Compound; Space group; System; Functional; Remark; Result; measured
orthorhombic AgLi₂Sb; Cmcm; (100) slab, 4.0 Å film; revPBE+D3(BJ); -; VBM depth below vacuum 2.86 eV; -
monoclinic GeN₈Si₅; Pm; S-for-N substitution (site 6 of 8), 1 in 24; BLYP+D3(BJ); -; "calculated maximum gap around the Fermi energy 3.208 eV; calculated E_LUMO − E_HOMO 0.000 eV"; -
Pb2SeTe; R-3m; (11-20) surface, 4.4 Å film; DFT (PBEsol); -; "mean distance to the closest neighbouring atom 2.871 angstrom; extent of the slab's atomic coordinates along the surface normal 2.366 angstrom; closest atom–atom distance 2.821 angstrom"; -
orthorhombic BC₇Cs; Amm2; neutral Cs vacancy, 36-atom cell, from the pure elements; PW91; doubtful: it includes the strain energy of another functional's geometry; E_form 2.07 eV; -
Hf2TaS5Se; Cm; -; PET-OMat-S (machine-learned potential); doubtful: it includes the strain energy of another functional's geometry; formation energy from the elements -1.32 eV per atom; -
rhombohedral AsIn₄P₃; R3m; Pb-for-In substitution (site 3 of 4), 1 in 16; PET-OMat-S (machine-learned potential); -; substitution energy E_sub 1.15 eV; -
hexagonal NbS₂Se₂W; P-6m2; -; DFT (PBEsol); -; average DOS within approximately ±0.4 eV of the Fermi level 0.400 states/eV per atom; -
trigonal Ga₂SeTe; P-3m1; -; r²SCAN+D4; -; calculated min. direct gap 0.671 eV; GaTe0.5Se0.5 (alloy, monoclinic, C2/m): band gap = 1.8 eV (nanostructure, photoluminescence)
tetragonal AsCaFe₂P; I4mm; -; MACE-MPA-0 (machine-learned potential); -; "Hill shear modulus 62.47 GPa; modulus of elasticity (Hill average) 154.6 GPa; C11 217.9 GPa; C12 61.60 GPa; C13 64.09 GPa; C33 110.9 GPa"; -
rhombohedral C₂CdO₆Zn; R-3; -; DFT (PBEsol); -; average electron effective mass 0.71 m0; -
tetragonal AlIrRuTi; P4mm; -; DFT (LDA); -; average DOS within approximately ±0.4 eV of the Fermi level 0.443 states/eV per atom; -
rhombohedral N₂TiZr; R-3m; (11-20) slab, 4.7 Å film; DFT (PBE); -; "mean distance to the closest neighbouring atom 2.121 angstrom; extent of the slab's atomic coordinates along the surface normal 3.046 angstrom; closest atom–atom distance 2.039 angstrom"; -
CuNi; -; (101)-cut slab, about 8 Å thick ({111} on the underlying cubic axes); RPBE; -; work function 4.85 eV; -
cubic Ge₃N₄; I-43d; neutral N vacancy, 28-atom cell; DFT (PBE); doubtful; calculated maximum gap around the Fermi energy 0.832 eV; -
monoclinic ZrO2; P21/c; neutral Zr vacancy, 24-atom cell; DFT (PBEsol); -; calculated E_LUMO − E_HOMO 0.000 eV; -
rhombohedral BrNSr₂; R-3m; C-for-N substitution, 1 in 7; HSE06@PBE; -; "calculated maximum gap around the Fermi energy 1.393 eV; calculated E_LUMO − E_HOMO 1.393 eV; M_tot per cell 1 Bohr magnetons; largest atomic spin magnetic moment 0.198 Bohr magnetons"; -
tetragonal Co₂GeLaSi; I4mm; (100) slab, 6.0 Å film; DFT (PBE); -; average DOS within approximately ±0.2 eV of the Fermi level 0.810 states/eV per atom; -
monoclinic AgAu₂Pt₃; C2; -; DFT (r2SCAN); -; volume per atom 16.3 Å³ per atom; -
RhTe2; Pnnm; (100) surface, 5.4 Å film; DFT (PBEsol); -; surface energy per unit area 1.12 J/m2; -
YLuO3; P3m1; -; DFT (PBE); -; volume per atom 13.4 Å³ per atom; -
trigonal CN₃Ta₂W₂; P3m1; Se-for-N substitution (next to 6 W), 1 in 12; DFT (PBE); -; average DOS within approximately ±0.4 eV of the Fermi level 0.278 states/eV per atom; -
tetragonal CHf₃N₃Ti; P4mm; (110) slab, 11.3 Å film; DFT (PBE); -; surface energy per unit area 1.44 J/m2; -
cubic Cu₂O; Pn-3m; (111) slab, 7.3 Å film; PBE+U+D3(BJ); doubtful: it includes the strain energy of another functional's geometry; surface energy per unit area 1.32 J/m2; -
monoclinic GeO₈Si₃; P2/m; -; PBE0@PBE; -; "calculated maximum gap around the Fermi energy 6.668 eV; calculated E_LUMO − E_HOMO 6.668 eV"; -